Simulation summary

- ZrVN2 in P-6m2, under 7.5 GPa pressure: DFT-PBEsol calculated band gap 0.0 eV
- Ta2NbVSi2 in P3m1: DFT-PBE calculated band gap 0.0 eV
- Ba2TiSnO6 in P4/mmm: DFT-PBEsol calculated band gap 1.9 eV
- wurtzite ZnSe: GW (G₀W₀@PBE) calculated band gap 2.4 eV [measured: band gap 2.8 eV (wurtzite)]
- InGa2As2Bi in P3m1: DFT-HSE06 calculated band gap 0.0 eV
- H4NF Ih, (0001) in-plane biaxial strain of -0.5%: DFT-r2SCAN calculated band gap 6.6 eV
- ordered Ta0.5Nb0.5P in Imm2, +3% uniaxial deformation along [010]: DFT-HSE06 calculated band gap 0.0 eV
- LiICl2 in R-3m, under 1.5 GPa pressure: PBE+SOC calculated band gap 1.1 eV
- ordered Ge0.2Si0.8C in Cm, under 8 GPa pressure: HSE06@PBE calculated band gap 2.3 eV
- Mg2Sn3O5 in I-4m2, under 12 GPa pressure: r2SCAN+rVV10 calculated band gap 0.0 eV
- Pb3ZrTi2O9 in Cmm2, +1.2% uniaxial deformation along [010]: DFT-PBEsol calculated band gap 2.0 eV
- TiSiC2 in P3m1, under 6 GPa pressure: DFT (LDA) calculated band gap 1.1 eV
- Ga2AlAs3 in Imm2, (001) in-plane biaxial strain of -2%: PBE0@PBE calculated band gap 2.4 eV
- zinkosite (ZnSO4), (100) in-plane biaxial strain of -3%: DFT (LDA) calculated band gap 3.7 eV
- CoIr2Si6 in P-3m1, +2% strain along the [1-100] axis, no transverse cell relaxation: vdW-DF calculated band gap 0.0 eV
- ordered MoS1.5Te0.5 in P3m1: DFT-PBEsol calculated band gap 0.0 eV
- K2NiF4-type Ca2SiO4 in I4/mmm: DFT-PBEsol calculated band gap 4.3 eV
- Au3Ga3Bi2 in Pmm2: DFT-PBEsol calculated band gap 0.0 eV
- CdF2 in P3_121: GW (G₀W₀@PBE) calculated band gap 4.3 eV [measured: CdF2 (Fm-3m): band gap 8.0 eV (approximate value)]
- AgAlTe2 in Amm2, under 2 GPa pressure: PBE+D3(BJ) calculated band gap 0.0 eV [measured: AgAlTe2 (I-42d) at ambient pressure: band gap 2.3 eV]
- Sc2Pb2S5, nanosheet: WC+SOC calculated band gap 0.5 eV
- SnZnS2 in Pm, -1% uniaxial deformation along [100]: rVV10 calculated band gap 0.0 eV
- TlInAs2 in P4/mmm: LDA+SOC calculated band gap 0.0 eV
- NiMn2Te4 in Fd-3m: WC (remark: doubtful) calculated band gap 0.0 eV
- GeBiSb3Te7 in P3m1, -1.6% uniaxial strain along [1-100]: PBE0@PBE (remark: doubtful: the step to a band edge, which was taken from another method's bands, may not hold here) calculated band gap 0.8 eV
- HfTa2C3 in I4/mmm, +0.8% uniaxial strain along [100]: DFT-PBEsol calculated band gap 0.0 eV
- LiAlS2 in R3m, with the lattice vectors of LiAlSe2: PBE+D3(BJ) calculated band gap 1.1 eV
- Al3P2As in P3m1, ε_biax = +2.25% in the (10-10) plane, all other strains zero: GW (G₀W₀@LDA) calculated band gap 1.7 eV
- MgSO4 in Cmcm: r2SCAN+rVV10 calculated band gap 6.3 eV
- LiAuSn in P6_3/mmc: DFT-r2SCAN calculated band gap 0.0 eV
- Mo2SeTe3 in P3m1, -1.2% biaxial strain in the (0001) plane: HSE06@PBE calculated band gap 1.0 eV
- BiSbI6, nanosheet, +2% uniaxial strain along the shortest lattice vector, other dimensions fixed: DFT-HSE06 calculated band gap 2.9 eV